DFT results

| Compound | Space group | Case | Theory | V/N [Å³/atom] | observed |
|---|---|---|---|---|---|
| M'-YTaO4 | P2/c | -1.5% biaxial strain in the (001) plane | DFT-PBE | 12.3 | unstrained YTaO4 (P2/c): volume 12.22 Å³/atom (diffraction) |
| ordered Ga0.2Al0.8Sb | No. 44 | +1.5% biaxial strain in the (100) plane | DFT-PBEsol | 29.8 | - |
| ordered Ga0.5Al0.5Sb | No. 156 | - | MACE-MPA-0 (machine-learned potential) | 29.9 | - |
| Ir2Pd | No. 139 | -1% uniaxial strain along [001] | DFT-PBE | 14.7 | - |
| ordered CdSe0.5Te0.5 | No. 166 | +2.4% uniaxial strain along [0001] | revPBE+D3(BJ) | 24.7 | - |
| NiAl (nickel monoaluminide) | No. 198 | - | MACE-MPA-0 (machine-learned potential) | 12.3 | NiAl (Pm-3m): volume 11.96 Å³/atom (diffraction) |
| GdGa2AlO6 | Cm | at 3 GPa | MACE-MPA-0 (machine-learned potential) | 12.3 | - |
| cubic cadmium telluride | - | -1% uniaxial strain along [111] | PBE+D3(BJ) | 34.9 | unstrained CdTe (F-43m): volume 34.01 Å³/atom (diffraction) |
| CuGaSSe | No. 9 | -0.75% biaxial strain in the (001) plane | PET-OMat-S (machine-learned potential) | 20.7 | - |
| HfZrCrN3 | No. 107 | - | DFT-PBEsol | 10.8 | - |
| GeSi2N4 | No. 6 | at 10 GPa | GFN1-xTB (tight binding) | 11.1 | - |
| Mg3BiPAs2 | No. 187 | - | DFT-PBEsol | 29.2 | - |